First-principles data

Crystal, Space group, Case, Theory, Remark, Computed energy band gap [eV], measured
tetragonal Ba3ZrSn2O9, P4/mmm, -, PBEsol, -, 1.57, -
orthorhombic Ga7P6As, Imm2, -, LDA, -, 1.24, -
argutite (GeO2), -, under an applied pressure of 5 GPa, PBE+D3, -, 0.97, "GeO2 (rutile, P42/mnm) at ambient pressure: band gap 4.68 eV (10 K, optical absorption)"
orthorhombic HfNb2O6, C222, -, revPBE, -, 0.00, -
monoclinic Cd2HgF6, C2/c, -, HSE06, -, 4.05, -
Ti4CrN5, R-3m, -, r2SCAN, -, 0.00, -
W4SSe7, P3m1, -3% uniaxial strain along [11-20], HSE06@PBE, -, 1.17, -
rhombohedral GaAlN2, R-3m, -, SCAN, -, 2.98, -
monoclinic SnSi2O6, C2, -1.2% equibiaxial strain in (010), PBE, -, 3.32, -
hexagonal V10Pb3Si3, P-62m, -, WC, -, 0.00, -
tetragonal LaYAl2O6, I-42m, "+1.6% strain along the [100] axis, no transverse cell relaxation", HSE06@PBE, -, 5.47, -
tetragonal Ta2O5, I4/mmm, -, HSE06@PBE, -, 3.46, Ta2O5 (orthorhombic): band gap 4.1 eV
rhombohedral InPO3, R3m, uniaxial [11-20] strain of +0.75%, LDA, -, 0.76, -
rocksalt BaS, -, -, GW (G₀W₀@PBE), -, 3.43, band gap 4.0 eV
monoclinic WC3O8, C2, under an applied pressure of 16 GPa, PBEsol, -, 0.00, -
Ba2Ru2N3F3, Fmm2, -1.6% uniaxial strain along [100], LDA, -, 0.00, -
ZrHf3O8, P2/m, -, GW (G₀W₀@PBE), -, 5.53, -
Re2Co4TlGa, R-3m, -, PBEsol, not the ground state, 0.00, -
CdPbO2, P4mm, -, HSE06@PBE, -, 2.43, -
monoclinic InGaAl4N6, Cm, +0.8% equibiaxial strain in (100), HSE06@PBE, -, 3.69, -
Sn5Si7, P3m1, -, PW91, -, 0.00, -
trigonal CdZn3O4, P3m1, uniaxial [0001] strain of +3%, HSE06@PBE, -, 1.64, "CdZn3O4 (alloy, P63mc): band gap 2.46 eV (film, near-band-edge luminescence)"
rutile SnO2, -, +3% equibiaxial strain in (001), RPBE, -, 0.36, SnO2 (P42/mnm): band gap 3.5 eV (n-type electrode)
tetragonal SrCa2F6, I4/mmm, +1% equibiaxial strain in (001), PBE0, -, 9.58, -